Relaxed structures from a DFT study of interstitial Au in ZrSiO4 (I41/amd)

They can include metastable forms and reference structures, such as a clean host or a free molecule. Learned potentials proposed many of the starting structures, and made any amorphous part.

A periodic cell (AuO168Si42Zr42, charge +1), relaxed in r2SCAN:
253
Lattice="-13.2452 0 5.988 -6.6226 -13.2452 0 3.3113 3.3113 14.9701" pbc="T T T"
O -4.53 -8.27 0.315
Si -3.313 -4.954 0.741
O -6.656 -10.322 1.14
O -6.973 -12.747 1.27
O -9.927 -12.806 1.814
O -3.311 -6.172 1.817
O -3.31 -3.739 1.819
Si -6.621 -4.949 2.248
Zr -3.337 -1.651 2.248
Si -6.737 -11.427 2.308
O -7.84 -8.276 2.673
O -5.405 -8.271 2.678
O -1.228 -1.72 2.659
O -5.41 -1.648 2.672
O -12.03 -11.593 3.306
O -7.842 -4.961 3.316
O -5.401 -4.955 3.317
O -7.915 -11.457 3.388
O -5.492 -11.375 3.393
Zr -9.93 -4.982 3.729
Zr -3.315 -4.954 3.746
Si -6.63 -1.653 3.742
Zr -9.968 -11.583 3.759
Si -6.625 -8.261 3.754
O -9.893 -2.893 4.127
O -9.956 -9.5 4.169
O -9.938 -7.065 4.168
O -3.317 -7.046 4.169
O -3.313 -2.87 4.168
O -3.305 -0.434 4.162
O 0.017 -0.431 4.748
O -13.225 -9.508 4.803
O -13.246 -7.078 4.807
O -6.623 -7.036 4.816
O -6.62 -2.873 4.813
O -6.629 -0.438 4.819
O -6.646 -9.458 4.857
Zr -13.213 -11.593 5.22
Si -9.942 -8.285 5.242
Zr -13.253 -5.019 5.218
Zr -6.621 -4.962 5.243
Si -9.919 -1.714 5.236
Si -3.303 -1.651 5.239
Zr -6.639 -11.564 5.271
O -15.266 -11.461 5.594
O -17.688 -11.379 5.591
O -11.151 -11.598 5.673
O -8.719 -11.604 5.689
O -11.161 -4.983 5.67
O -8.716 -4.991 5.659
O -4.532 -4.963 5.665
O -2.094 -4.969 5.666
O -15.34 -8.283 6.306
O -11.161 -8.292 6.315
O -8.724 -8.285 6.317
O -4.535 -8.263 6.32
O -11.145 -1.901 6.296
O -8.706 -1.725 6.321
O -4.524 -1.654 6.308
O -2.084 -1.643 6.309
Si -16.443 -11.432 6.674
Zr -13.245 -8.307 6.737
Zr -6.633 -8.269 6.745
Si -9.932 -5.027 6.727
Si -3.313 -4.966 6.738
Zr -13.338 -1.826 6.718
Zr -6.596 -1.661 6.733
Si -9.935 -11.604 6.752
O -13.291 -3.832 7.134
O -13.241 -10.384 7.166
O -6.614 -10.375 7.171
O -13.245 -6.235 7.162
O -6.627 -6.186 7.162
O -6.623 -3.749 7.164
O -6.632 0.426 7.169
O 0.013 0.432 7.155
Au -11.591 0.212 7.489
O -9.585 0.493 7.71
O -9.94 -10.384 7.818
O -16.524 -10.327 7.843
O -9.941 -6.232 7.808
O -3.314 -6.184 7.812
O -9.89 -3.831 7.835
O -3.307 -3.746 7.808
O -3.319 0.423 7.819
Si -13.239 -11.6 8.242
Zr -9.941 -8.306 8.237
Zr -3.319 -8.274 8.237
Zr -16.557 -8.233 8.241
Si -13.251 -5.029 8.242
Si -6.621 -4.97 8.237
Zr -3.296 -1.66 8.236
Si 0.007 1.646 8.239
Zr -9.841 -1.826 8.251
O -14.472 -8.286 8.664
O -12.03 -8.301 8.665
O -7.848 -8.285 8.663
O -5.406 -8.278 8.662
O -12.034 -1.902 8.673
O -7.809 -1.691 8.666
O -5.383 -1.658 8.656
O -1.207 -1.653 8.653
O -14.451 -11.569 9.333
O -12.02 -11.601 9.312
O -14.467 -4.993 9.31
O -12.023 -4.986 9.299
O -7.839 -4.982 9.312
O -5.401 -4.968 9.306
O -1.216 1.646 9.305
O 1.225 1.649 9.313
Si -13.25 -8.291 9.735
Si -6.626 -8.282 9.732
Zr -9.928 -5.019 9.748
Zr -3.309 -4.963 9.728
Si -13.26 -1.712 9.733
Si -6.587 -1.664 9.739
Si 0.012 -1.652 9.725
Zr -3.307 1.643 9.734
Zr -16.522 -11.538 9.774
O -9.963 -0.446 10.087
O -16.551 -9.483 10.178
O -9.937 -9.515 10.163
O -9.941 -7.08 10.16
O -3.313 -7.056 10.158
O -9.883 -2.894 10.163
O -3.304 -2.875 10.154
O -3.303 -0.44 10.157
O -13.249 -9.504 10.814
O -6.623 -9.5 10.807
O -13.246 -7.069 10.806
O -6.624 -7.065 10.807
O -13.288 -2.892 10.84
O -6.605 -2.88 10.808
O -6.612 -0.436 10.798
O 0.015 -0.432 10.797
Si -16.561 -8.255 11.241
Si -9.943 -8.297 11.233
Si -3.312 -8.279 11.221
Zr -13.25 -4.984 11.238
Zr -6.619 -4.972 11.226
Si -3.307 -1.657 11.229
Si -9.932 -1.639 11.208
Zr -6.605 1.655 11.237
Zr 0 1.657 11.228
O -17.766 -11.6 11.649
O -15.345 -11.59 11.648
O -11.152 -4.971 11.646
O -4.531 -4.954 11.646
O -2.089 -4.952 11.645
O -8.714 -4.987 11.651
O -4.527 1.651 11.654
O -2.089 1.656 11.653
O 2.092 1.693 11.672
O -15.34 -8.263 12.308
O -11.161 -8.285 12.304
O -8.723 -8.283 12.302
O -4.526 -8.279 12.309
O -11.155 -1.65 12.273
O -4.529 -1.652 12.299
O -2.089 -1.653 12.3
O -8.713 -1.618 12.279
Zr -13.251 -8.284 12.73
Zr -6.643 -8.274 12.721
Si -9.934 -4.968 12.722
Si -3.309 -4.943 12.711
Zr -13.241 -1.663 12.721
Zr -6.619 -1.658 12.721
Zr -0.001 -1.653 12.716
Si -9.936 1.655 12.736
Si -3.308 1.659 12.725
O -13.244 -6.19 13.15
O -6.62 -6.183 13.146
O -6.628 -3.747 13.143
O -0.017 0.438 13.141
O -13.254 -10.375 13.153
O -6.632 -10.365 13.154
O -13.237 -3.751 13.156
O -6.63 0.434 13.15
O -16.559 -10.368 13.799
O -9.94 -10.367 13.793
O -9.938 -6.184 13.796
O -3.32 -6.17 13.776
O -9.93 -3.74 13.782
O -3.308 -3.733 13.794
O -9.931 0.436 13.803
O -3.314 0.441 13.797
Zr -9.94 -8.275 14.22
Zr -3.348 -8.225 14.182
Si -13.242 -4.971 14.224
Si -6.621 -4.963 14.219
Zr -9.93 -1.654 14.21
Zr -3.31 -1.64 14.218
Si -6.632 1.651 14.226
Si -0.034 1.653 14.212
O -14.472 -8.288 14.648
O -12.03 -8.286 14.65
O -7.85 -8.279 14.641
O -5.419 -8.249 14.622
O -12.017 -1.654 14.635
O -7.843 -1.664 14.635
O -5.403 -1.659 14.641
O -1.224 -1.642 14.645
O -14.464 -4.971 15.292
O -12.021 -4.971 15.293
O -7.84 -4.964 15.289
O -5.399 -4.956 15.289
O 1.188 1.625 15.285
O -7.849 1.653 15.302
O -5.412 1.655 15.297
O -1.238 1.661 15.295
Si -13.253 -8.288 15.717
Si -6.632 -8.273 15.712
Zr -9.93 -4.963 15.71
Zr -3.311 -4.918 15.709
Si -6.625 -1.66 15.71
Zr -9.934 1.657 15.73
Zr -3.325 1.663 15.714
O -16.561 -9.499 16.144
O -9.928 -9.497 16.13
O -9.928 -7.055 16.134
O -9.928 -2.87 16.13
O -3.308 -2.857 16.145
O -9.935 -0.43 16.148
O -3.316 -0.422 16.145
O -13.256 -9.503 16.799
O -13.254 -7.064 16.784
O -6.63 -7.055 16.784
O -13.239 -2.872 16.783
O -6.621 -2.877 16.788
O -6.634 -0.439 16.778
Si -9.934 -8.278 17.197
Zr -13.239 -4.958 17.207
Zr -6.624 -4.97 17.212
Si -9.932 -1.658 17.209
Zr -6.626 1.648 17.217
O -11.145 -4.966 17.628
O -8.71 -4.965 17.629
O -4.538 1.671 17.642
O -8.711 1.66 17.666
O -15.349 -8.288 18.295
O -11.149 -8.29 18.262
O -11.152 -1.674 18.281
O -8.715 -1.663 18.287
Zr -13.229 -8.254 18.683
Si -9.928 -4.98 18.7
Si -9.934 1.673 18.732
O -13.222 -6.148 19.094
O -13.247 -3.726 19.133
O -6.639 2.878 19.204
O -9.984 0.418 19.775
O -9.903 2.866 19.854
Si -13.244 -4.951 20.196
O -12.029 -1.66 20.625

A periodic cell (AuO168Si42Zr42, charge -1), relaxed in r2SCAN with forces of up to 0.12 eV/Å left:
253
Lattice="-13.2452 0 5.988 -6.6226 -13.2452 0 3.3113 3.3113 14.9701" pbc="T T T"
O -4.539 -8.284 0.34
Si -3.323 -4.972 0.75
O -6.629 -12.817 1.174
O -6.629 -10.379 1.186
O -9.942 -12.823 1.827
O -3.324 -6.191 1.823
O -3.32 -3.752 1.823
Si -6.628 -4.972 2.241
Zr -3.32 -1.664 2.245
Si -6.628 -11.599 2.251
O -7.845 -8.283 2.677
O -5.407 -8.286 2.682
O -5.405 -1.66 2.677
O -1.232 -1.633 2.652
O -12.034 -11.623 3.342
O -7.845 -11.605 3.326
O -7.845 -4.978 3.319
O -5.41 -4.97 3.315
Zr -9.938 -11.599 3.75
Si -6.628 -8.283 3.749
Zr -9.942 -4.98 3.739
Si -6.63 -1.661 3.741
Zr -3.323 -4.98 3.756
O -9.931 -9.511 4.179
O -9.934 -7.066 4.173
O -3.324 -7.07 4.167
O -9.937 -2.892 4.171
O -3.315 -2.887 4.181
O -3.302 -0.445 4.171
O -13.244 -9.51 4.834
O -6.63 -9.502 4.82
O -13.228 -7.07 4.846
O -6.628 -7.065 4.821
O -6.626 -2.88 4.814
O -6.644 -0.442 4.815
O 0.011 -0.432 4.802
Zr -13.255 -11.595 5.244
Zr -6.621 -11.585 5.243
Si -9.936 -8.287 5.244
Zr -13.252 -4.983 5.234
Zr -6.639 -4.972 5.232
Si -9.942 -1.669 5.235
Si -3.313 -1.661 5.246
O -17.787 -11.599 5.671
O -15.342 -11.594 5.663
O -11.159 -11.592 5.671
O -8.717 -11.595 5.67
O -11.169 -4.972 5.657
O -8.729 -4.975 5.668
O -4.554 -5.003 5.652
O -2.11 -5.018 5.702
O -15.343 -8.276 6.318
O -11.157 -8.292 6.316
O -8.716 -8.284 6.316
O -4.536 -8.303 6.314
O -11.165 -1.659 6.299
O -8.723 -1.661 6.307
O -2.102 -1.664 6.331
O -4.546 -1.627 6.304
Si -16.561 -11.589 6.734
Si -9.939 -11.585 6.74
Zr -13.25 -8.287 6.746
Zr -6.631 -8.281 6.742
Si -9.955 -4.972 6.739
Zr -13.255 -1.668 6.724
Zr -6.639 -1.654 6.733
Si -3.354 -5.005 6.752
O -0.003 0.448 7.146
O -13.256 -10.377 7.165
O -6.63 -10.366 7.165
O -13.267 -6.194 7.167
O -6.646 -6.19 7.161
O -13.27 -3.754 7.157
O -6.653 -3.747 7.154
O -6.624 0.434 7.161
O -16.559 -10.37 7.807
O -9.933 -10.371 7.814
O -9.964 -6.199 7.798
O -3.423 -6.214 7.842
O -9.964 -3.743 7.795
O -3.468 -3.733 7.771
O -9.934 0.436 7.797
O -3.327 0.439 7.812
Si -13.247 -11.594 8.238
Zr -16.564 -8.28 8.238
Zr -9.946 -8.276 8.239
Zr -3.318 -8.322 8.231
Si -13.273 -4.971 8.231
Si -6.7 -4.965 8.22
Zr -9.944 -1.66 8.223
Zr -3.36 -1.631 8.232
Si -0.004 1.655 8.232
O -12.037 -1.655 8.632
O -5.427 -1.667 8.647
O -14.477 -8.293 8.663
O -12.041 -8.294 8.656
O -7.85 -8.273 8.663
O -5.411 -8.291 8.661
O -7.851 -1.63 8.653
O -1.226 -1.604 8.683
Au -1.359 -4.165 8.875
O -18.653 -11.585 9.307
O -14.467 -11.598 9.307
O -12.024 -11.583 9.304
O -14.492 -4.972 9.305
O -12.053 -4.969 9.296
O -7.912 -4.969 9.279
O -5.516 -4.963 9.333
O -1.226 1.647 9.302
O 1.214 1.654 9.303
Zr -16.559 -11.588 9.725
Si -13.256 -8.289 9.735
Si -6.631 -8.28 9.736
Si -6.638 -1.653 9.733
Si -13.254 -1.641 9.702
Si 0.036 -1.622 9.73
Zr -3.314 1.656 9.739
Zr -9.963 -4.969 9.763
Zr -3.551 -5.099 9.85
O -9.978 -7.085 10.137
O -9.869 -2.845 10.136
O -10.006 -0.417 10.106
O -16.553 -9.503 10.162
O -9.936 -9.509 10.16
O -3.337 -7.134 10.183
O -3.398 -2.9 10.157
O -3.332 -0.449 10.153
O -13.245 -9.501 10.813
O -6.633 -9.503 10.801
O -13.263 -7.065 10.797
O -6.62 -7.064 10.809
O -13.272 -2.863 10.752
O -6.671 -2.873 10.808
O -6.569 -0.425 10.786
O 0.014 -0.417 10.812
Si -3.33 -8.365 11.247
Si -16.557 -8.284 11.233
Si -9.939 -8.283 11.228
Zr -13.228 -4.958 11.206
Si -3.334 -1.674 11.225
Si -9.903 -1.613 11.195
Zr -6.62 1.652 11.235
Zr 0 1.661 11.23
Zr -6.737 -4.971 11.26
O -15.338 -11.606 11.646
O -8.755 -5.09 11.595
O -11.099 -4.865 11.598
O -17.776 -11.606 11.653
O -4.588 -5.039 11.712
O -2.142 -5.03 11.651
O -2.092 1.65 11.651
O 2.087 1.633 11.65
O -4.524 1.667 11.651
O -8.668 -1.405 12.208
O -15.339 -8.259 12.308
O -11.146 -8.292 12.315
O -8.713 -8.293 12.289
O -4.554 -8.325 12.309
O -11.119 -1.711 12.272
O -4.537 -1.653 12.314
O -2.092 -1.684 12.275
Zr -13.23 -8.255 12.732
Zr -6.64 -8.277 12.734
Zr -6.643 -1.658 12.732
Zr 0.006 -1.663 12.722
Zr -13.224 -1.642 12.68
Si -9.93 1.612 12.726
Si -3.309 1.663 12.729
Si -3.332 -5 12.752
Si -9.923 -4.788 12.81
O -13.231 -3.725 13.001
O -6.628 -10.377 13.15
O -12.957 -6.165 13.079
O -6.586 0.452 13.134
O -13.245 -10.355 13.161
O -6.676 -6.194 13.172
O -6.503 -3.757 13.156
O -0.008 0.428 13.152
O -9.071 -3.545 13.485
O -16.55 -10.399 13.787
O -9.929 -10.364 13.802
O -9.808 -6.158 13.792
O -3.318 -6.215 13.823
O -3.313 -3.766 13.802
O -9.945 0.401 13.804
O -3.305 0.435 13.793
O -11.126 -4.172 13.998
Si -12.59 -4.938 14.101
Zr -3.326 -8.303 14.236
Zr -9.928 -8.238 14.22
Si -6.63 -4.964 14.238
Zr -9.906 -1.79 14.158
Zr -3.317 -1.663 14.215
Si -0.008 1.649 14.221
Si -6.616 1.658 14.219
O -14.467 -8.243 14.629
O -1.229 -1.659 14.645
O -12.033 -1.614 14.606
O -7.819 -1.568 14.643
O -12.027 -8.268 14.685
O -7.844 -8.306 14.65
O -5.412 -8.282 14.658
O -5.388 -1.65 14.659
O -5.396 -4.993 15.305
O -7.838 1.635 15.288
O -5.4 1.647 15.295
O -1.223 1.649 15.298
O 1.212 1.645 15.29
O -7.811 -4.997 15.357
O -12.082 -5.524 15.566
Si -13.271 -8.275 15.734
Si -6.632 -8.29 15.728
Zr -9.962 -5.023 15.732
Zr -3.322 -4.977 15.733
Si -6.615 -1.644 15.72
Zr -9.934 1.584 15.701
Zr -3.316 1.655 15.714
O -16.554 -9.555 16.137
O -9.943 -2.924 16.113
O -3.314 -2.883 16.144
O -9.938 -0.477 16.146
O -3.313 -0.44 16.142
O -9.937 -9.517 16.152
O -9.872 -7.088 16.164
O -13.255 -9.526 16.775
O -6.627 -7.081 16.811
O -6.623 -2.875 16.783
O -13.141 -2.844 16.807
O -6.607 -0.44 16.81
O -13.429 -7.13 16.881
Si -9.933 -8.307 17.228
Zr -6.631 -4.976 17.216
Si -9.935 -1.702 17.198
Zr -6.626 1.645 17.211
Zr -13.257 -5.018 17.25
O -8.715 1.625 17.64
O -4.536 1.645 17.64
O -11.151 -4.95 17.695
O -8.706 -4.979 17.672
O -15.374 -8.359 18.323
O -11.171 -8.275 18.279
O -11.141 -1.687 18.294
O -8.714 -1.703 18.273
Zr -13.274 -8.301 18.721
Si -9.922 -4.973 18.738
Si -9.938 1.63 18.706
O -13.272 -3.754 19.149
O -6.627 2.859 19.132
O -13.264 -6.202 19.167
O -9.937 0.413 19.779
O -9.95 2.846 19.787
Si -13.257 -4.969 20.223
O -12.036 -1.666 20.635

A periodic cell (AuO168Si42Zr42, charge -3), relaxed in r2SCAN:
253
Lattice="-13.2452 0 5.988 -6.6226 -13.2452 0 3.3113 3.3113 14.9701" pbc="T T T"
O -4.524 -8.224 0.311
Si -3.318 -4.957 0.75
O -7.883 -12.376 1.081
O -6.605 -10.297 1.195
O -3.308 -6.173 1.825
O -3.32 -3.742 1.823
O -10.114 -12.836 1.873
Si -6.771 -11.623 2.2
Si -6.623 -4.96 2.244
Zr -3.342 -1.62 2.252
O -7.836 -8.247 2.675
O -5.399 -8.224 2.688
O -5.422 -1.698 2.667
O -1.213 -1.648 2.663
O -12.026 -11.55 3.333
O -7.842 -4.965 3.315
O -5.404 -4.948 3.317
O -7.872 -11.563 3.438
O -5.524 -11.316 3.433
Zr -9.931 -4.984 3.732
Zr -3.309 -4.958 3.734
Si -6.642 -1.667 3.732
Zr -9.944 -11.596 3.75
Si -6.622 -8.248 3.753
O -9.881 -2.897 4.135
O -9.937 -9.492 4.166
O -9.934 -7.061 4.175
O -3.298 -7.025 4.191
O -3.294 -2.879 4.169
O -3.322 -0.444 4.196
O -13.235 -9.493 4.818
O -13.241 -7.061 4.812
O -6.621 -7.018 4.818
O -6.646 -2.877 4.812
O -6.617 -0.444 4.788
O 0.046 -0.448 4.788
O -6.67 -9.421 4.874
Zr -13.237 -11.597 5.234
Zr -6.627 -11.549 5.224
Si -9.945 -8.281 5.245
Zr -13.254 -4.991 5.241
Zr -6.621 -4.953 5.249
Si -9.958 -1.702 5.239
Si -3.301 -1.669 5.248
O -15.308 -11.572 5.549
O -17.654 -11.312 5.552
O -8.725 -11.586 5.718
O -11.155 -11.549 5.651
O -11.156 -4.982 5.668
O -8.716 -4.98 5.667
O -4.528 -4.952 5.669
O -2.086 -4.955 5.672
O -11.168 -8.296 6.316
O -8.735 -8.273 6.33
O -15.332 -8.25 6.315
O -4.521 -8.244 6.331
O -11.187 -1.939 6.263
O -8.73 -1.651 6.314
O -4.52 -1.704 6.314
O -2.085 -1.647 6.322
Si -9.967 -11.589 6.746
Zr -6.625 -8.27 6.744
Si -9.936 -4.992 6.737
Si -3.307 -4.96 6.738
Zr -13.335 -1.731 6.729
Zr -6.603 -1.62 6.726
Si -16.41 -11.625 6.788
Zr -13.261 -8.345 6.759
O -13.28 -3.806 7.135
O -6.448 0.407 7.111
O -13.401 -10.419 7.157
O -6.637 -10.354 7.183
O -13.246 -6.226 7.172
O -6.623 -6.178 7.169
O -6.615 -3.743 7.157
O -0.015 0.43 7.175
Au -11.595 0.269 7.478
O -9.997 -10.373 7.828
O -16.572 -10.298 7.792
O -9.945 -6.209 7.811
O -3.301 -6.179 7.81
O -9.898 -3.796 7.835
O -3.295 -3.746 7.816
O -3.356 0.426 7.807
O -15.3 -12.378 7.91
Si -13.604 -11.684 8.229
Si -6.673 -11.588 8.238
Zr -16.563 -8.283 8.248
Zr -9.938 -8.288 8.243
Zr -3.285 -8.281 8.234
Si -13.245 -5.001 8.235
Si -6.614 -4.954 8.233
Zr -9.853 -1.722 8.236
Zr -3.302 -1.651 8.236
O -7.783 -1.693 8.648
O -14.463 -8.277 8.701
O -12.028 -8.293 8.664
O -7.843 -8.268 8.657
O -5.391 -8.267 8.662
O -12.001 -1.934 8.705
O -5.364 -1.67 8.679
O -1.214 -1.649 8.661
O -12.182 -11.681 9.267
O -14.462 -4.966 9.308
O -12.022 -4.972 9.306
O -7.833 -4.962 9.306
O -5.39 -4.952 9.3
O -1.282 1.652 9.297
O 1.176 1.659 9.313
O -14.446 -11.15 9.582
Zr -10.077 -11.596 9.702
Zr -16.57 -11.539 9.689
Si -6.617 -8.272 9.725
Zr -9.929 -4.971 9.738
Zr -3.298 -4.967 9.73
Si -13.231 -1.69 9.726
Si -6.586 -1.65 9.74
Si 0.008 -1.646 9.726
Si -13.23 -8.268 9.759
O -3.276 -7.056 10.142
O -9.906 -0.432 10.095
O -16.595 -9.459 10.178
O -9.952 -9.497 10.168
O -9.922 -7.061 10.166
O -9.873 -2.881 10.176
O -3.296 -2.87 10.161
O -3.317 -0.431 10.152
O -6.641 -9.499 10.777
O -13.234 -7.02 10.801
O -6.622 -7.039 10.778
O -13.305 -2.881 10.835
O -6.601 -2.864 10.815
O -6.654 -0.427 10.803
O 0.007 -0.428 10.796
O -13.118 -9.416 10.899
Zr -13.275 -11.535 11.235
Si -16.548 -8.25 11.245
Si -9.923 -8.279 11.246
Si -3.283 -8.286 11.214
Zr -13.247 -4.958 11.239
Zr -6.625 -4.949 11.223
Si -9.917 -1.625 11.208
Si -3.31 -1.646 11.227
Zr -0.044 1.679 11.213
O -4.522 -4.962 11.646
O -8.724 -4.942 11.633
O -2.08 -4.938 11.637
O -4.549 1.666 11.639
O 2.069 1.688 11.647
O -17.792 -11.612 11.672
O -15.345 -11.639 11.732
O -11.152 -4.962 11.662
O -2.113 1.658 11.651
O -4.527 -8.318 12.223
O -15.32 -8.271 12.311
O -8.694 -8.278 12.31
O -11.114 -8.24 12.34
O -11.144 -1.642 12.276
O -8.716 -1.616 12.305
O -4.533 -1.639 12.293
O -2.091 -1.638 12.296
Zr -6.596 -8.23 12.723
Si -9.924 -4.962 12.726
Si -3.296 -4.942 12.714
Zr -13.237 -1.632 12.713
Zr -6.625 -1.627 12.724
Zr -0.002 -1.641 12.718
Si -9.965 1.642 12.743
Si -3.331 1.664 12.715
Zr -13.191 -8.262 12.758
O -6.611 -10.367 13.144
O -6.726 -6.099 13.069
O -0.035 0.439 13.133
O -13.251 -10.356 13.188
O -13.233 -6.166 13.155
O -13.228 -3.728 13.162
O -6.621 -3.702 13.161
O -6.624 0.433 13.183
O -16.589 -10.373 13.808
O -9.95 -10.366 13.793
O -9.891 -6.177 13.802
O -3.262 -6.148 13.782
O -9.922 -3.739 13.794
O -3.31 -3.713 13.773
O -9.983 0.435 13.838
O -3.348 0.443 13.787
Si -13.228 -4.949 14.227
Si -6.623 -4.947 14.207
Zr -9.931 -1.646 14.221
Zr -3.318 -1.645 14.223
Si -6.646 1.658 14.24
Si -0.049 1.656 14.207
Zr -9.792 -8.284 14.253
Zr -3.3 -8.233 14.269
O -5.421 -7.845 14.375
O -14.426 -8.266 14.648
O -12.016 -1.655 14.642
O -5.405 -1.65 14.65
O -1.228 -1.638 14.648
O -7.686 -8.367 14.687
O -11.968 -8.269 14.669
O -7.849 -1.657 14.653
O -14.45 -4.952 15.292
O -12.004 -4.958 15.292
O -7.825 -4.969 15.301
O -5.392 -4.955 15.264
O -7.87 1.647 15.31
O -1.271 1.639 15.27
O 1.148 1.617 15.299
O -5.424 1.656 15.309
Si -6.265 -8.37 15.729
Si -13.202 -8.277 15.725
Zr -9.91 -4.966 15.72
Zr -3.292 -4.972 15.711
Si -6.625 -1.666 15.722
Zr -9.97 1.663 15.729
Zr -3.336 1.662 15.714
O -16.516 -9.495 16.113
O -9.894 -9.504 16.145
O -9.868 -7.056 16.132
O -9.92 -2.872 16.142
O -3.309 -2.861 16.137
O -3.326 -0.429 16.142
O -9.941 -0.434 16.159
O -13.24 -9.506 16.784
O -6.468 -7.102 16.799
O -13.232 -7.042 16.779
O -13.236 -2.865 16.784
O -6.616 -2.889 16.791
O -6.638 -0.443 16.788
Si -9.903 -8.275 17.209
Zr -13.224 -4.959 17.217
Zr -6.593 -5.024 17.203
Si -9.933 -1.658 17.22
Zr -6.647 1.667 17.23
O -11.121 -4.956 17.625
O -8.691 -4.974 17.642
O -4.548 1.666 17.633
O -8.743 1.664 17.669
O -11.145 -8.275 18.237
O -15.325 -8.295 18.274
O -11.157 -1.673 18.284
O -8.715 -1.659 18.293
Zr -13.243 -8.243 18.733
Si -9.913 -4.969 18.714
Si -9.974 1.676 18.732
O -13.182 -6.111 19.085
O -13.24 -3.709 19.138
O -6.678 2.854 19.162
O -10.015 0.417 19.761
O -9.979 2.872 19.845
Si -13.234 -4.938 20.206
O -12.037 -1.654 20.628
